Calculations on the (11-20) surface of VCo2Si3 (space group R3m) (5.6 Å film) with HISS yield a calculated band gap of 0.0 eV. With HSE06, we obtain for a slab model of the (110) surface of Co-Pt compound Co2Pt (parent-cubic {100} orientation, with a thickness of about 7 Å) (remark: doubtful: the cells may be in different spin or electronic states, so their differences needn't come from the stated change) an electronic DOS in a window of about ±0.2 eV centered on the Fermi energy of 0.271 states/eV per atom, a spin polarization P close to the Fermi level of -26.53 % and a largest single-site spin moment (m_max) of 2.298 Bohr magnetons. With HSE06, we obtain for the point defect C_O in cubic SrCu7O12 (strontium copper oxide) (space group No. 204) (1/24 substitution) (remark: doubtful: the cells may differ in a second way, such as a distortion that only some of them made, so their differences needn't come from the stated change) a ΔE_sub of -0.8 eV. Calculations on the point defect Ge_In (next to 2 Ir) in orthorhombic Ba-Ir-In compound BaIrIn4 (space group No. 51) (1/16 substitution) with PET-MAD-S 1.6 (machine-learned potential) yield a ΔE_sub of 0.2 eV. Calculations on Sn5Si3Ge2 (space group Cm) with optB88-vdW yield an electronic DOS in a window of about ±0.4 eV centered on the Fermi energy of 0.098 states/eV per atom. Calculations on trigonal Ca-Ag-Zn compound Ca2Ag6Zn (space group No. 164) with HSE06 yield an electronic DOS in a window of about ±0.4 eV centered on the Fermi energy of 0.294 states/eV per atom. With r2SCAN, we obtain for the point defect V_Ir^0 in rhombohedral LiIrF6 (lithium iridium fluoride) (space group No. 148) (32-site supercell) an electronic DOS in a window of about ±0.4 eV centered on the Fermi energy of 0.439 states/eV per atom, a spin polarization P close to the Fermi level of -3.28 %, a total magnetization of the cell of 2.719 Bohr magnetons and a largest single-site spin moment (m_max) of 1.140 Bohr magnetons. With vdW-DF-cx, we obtain for the point defect Re_Nb in fergusonite LaNbO4 (space group No. 15) (1/4 substitution) (remark: doubtful) a calculated largest spacing between adjacent energy levels near the Fermi level of 2.199 eV. In experiments on undoped LaNbO4 (monoclinic fergusonite, C2/c), the band gap is 4.35 eV (powder, UV-vis diffuse reflectance). With r2SCAN, we obtain for tetragonal PbSi3 (lead silicide) (space group No. 115) an a-axis length of 4.070 Å and a lattice parameter c of 5.870 Å. With PBEsol, we obtain for a rhombohedral Ba-Cu compound BaCu(11-20) slab (space group No. 166) (6.6 Å thick film) an electronic DOS in a window of about ±0.2 eV centered on the Fermi energy of 0.781 states/eV per atom. With PBEsol, we obtain for the point defect Sb_Ge (next to 4 Sn) in tetragonal SnGe2 (tin germanide) (space group No. 119) (1/20 substitution) an electronic DOS in a window of about ±0.4 eV centered on the Fermi energy of 0.169 states/eV per atom. Calculations on the point defect Ag_Mg (site 1 of 2) in orthorhombic Mg3MoN4 (magnesium molybdenum nitride) (space group No. 31) (1/12 substitution) with optB88-vdW yield a total magnetization of the cell of 1 Bohr magnetons and a largest single-site spin moment (m_max) of 0.220 Bohr magnetons. Calculations on the (100) surface of tetragonal SrMgPdGe2 (strontium magnesium palladium germanide) (space group No. 119) (8.6 Å thick film) with HSE12s yield a work function Φ of 3.4 eV. With LDA, we obtain for orthorhombic Cs3TaS2Se2 (space group No. 42) an average electron effective mass of 0.91 mₑ. Calculations on VNi8 (space group I4/mmm) with r2SCAN yield an a-axis length of 7.417 Å, a lattice parameter c of 3.479 Å, a crystal density of 9.031 g cm⁻³, a ⟨d_NN⟩ of 2.457 Å and a shortest interatomic distance of 2.451 Å. With r2SCAN, we obtain for a neutral C vacancy (site 3 of 8) in HfSiC2 (space group P3m1) (48-atom cell) an avg. 1NN radial relaxation around the defect (+ outward, − inward) of 0.196 Å and a max. displacement of host atoms of 0.281 Å. With PBEsol, we obtain for a cubic Ta-Mn-Fe compound Ta2MnFe(110) slab (space group No. 225) (6.4 Å thick film) a surface energy per unit area of 2.9 J/m^2. With r2SCAN, we obtain for monoclinic Ga2AlB2P5 (space group No. 8) a strong-absorption onset (α = 10 μm⁻¹) of 3.281 eV, an optical reflectance for 589 nm light of 29.68 %, a refractive index at a wavelength of 589 nm of 3.394, a 589 nm extinction coefficient of 0.023, a refractive index at a wavelength of 193 nm of 1.907 and a 193 nm extinction coefficient of 3.224. Calculations on the point defect V_Nb^0 (next to 5 Al, 7 Co and 4 Nb) in orthorhombic Nb-Co-Al compound NbCoAl (space group No. 38) (36-site supercell) with PBEsol yield an electronic DOS in a window of about ±0.4 eV centered on the Fermi energy of 0.922 states/eV per atom. With MS1, we obtain for a 2D form of triclinic TaMo4Se10 (tantalum molybdenum selenide) (space group No. 1) (1L nanosheet) an electronic DOS in a window of about ±0.2 eV centered on the Fermi energy of 0.397 states/eV per atom. Calculations on a rhombohedral La2PTe(11-20) slab (space group No. 160) (4.2 Å thick film) with r2SCAN yield a ⟨d_NN⟩ of 2.855 Å, a distance between the top and bottom atomic planes of the slab of 2.988 Å and a shortest interatomic distance of 2.737 Å. Calculations on BiSb3SeTe5 (space group Pm) with B3LYP (remark: doubtful: it includes the strain energy of another functional's geometry) yield a mixing enthalpy with respect to P2/m Sb4SeTe5 and P2/m Bi4SeTe5 of 2.018 meV/atom. Calculations on Ta3Co8Sn (space group R3m) with PBEsol yield a crystal density of 12.70 g cm⁻³, a ⟨d_NN⟩ of 2.469 Å, an a-axis length of 4.712 Å, a lattice parameter c of 23.11 Å and an average distance from Co to its 6 nearest neighbors of 2.357 Å. Calculations on a cubic Ti-Au-Zn compound TiAuZn2(110) slab (space group No. 216) (4.4 Å thick film) with PBEsol yield a calculated band gap of 0.0 eV. Calculations on the point defect C_N (next to 1 Mo and 5 Nb) in orthorhombic Nb3MoN4 (niobium molybdenum nitride) (space group No. 38) (with 12.5% carbon) with PBEsol yield an electronic DOS in a window of about ±0.4 eV centered on the Fermi energy of 0.152 states/eV per atom. Calculations on a rhombohedral ordered Cd0.5Zn0.5S0.75Te0.25(11-20) slab (space group No. 160) (6.1 Å thick film) with HSE06 yield an IP of 6.2 eV. Calculations on the (100) surface of CsTl2NbTe4 (space group I-42m) (8.2 Å film) with HSE06 yield a calculated band gap of 2.1 eV. Calculations on Sb8Te3 (space group C2/m) with rVV10 yield an electronic DOS in a window of about ±0.4 eV centered on the Fermi energy of 0.205 states/eV per atom. Calculations on the point defect Zn_Ge in cubic V6IrGe (vanadium iridium germanide) (space group No. 200) (1/4 substitution) with r2SCAN yield an electronic DOS in a window of about ±0.4 eV centered on the Fermi energy of 0.916 states/eV per atom. Calculations on a tetragonal Ru-Pt compound RuPt(110) slab (space group No. 123) (7.6 Å thick film) with vdW-DF3-opt1 yield a surface energy per unit area of 2.8 J/m^2. Calculations on the point defect Ge_N (site 1 of 2) in cubic Zn3N2 (1/16 substitution) with HSE06 yield a calculated largest spacing between adjacent energy levels near the Fermi level of 0.371 eV, a calculated occupied-unoccupied gap of 0.371 eV, a total magnetization of the cell of 1 Bohr magnetons and a largest single-site spin moment (m_max) of 0.259 Bohr magnetons. Experimentally, Zn3N2 (Ia-3) has an optical gap of 1.25 eV (film, optical transmission). With LDA, we obtain for the (001) surface of cubic NaRhF6 (sodium rhodium fluoride) (space group No. 225) (4.2 Å thick film) a work function Φ of 7.6 eV.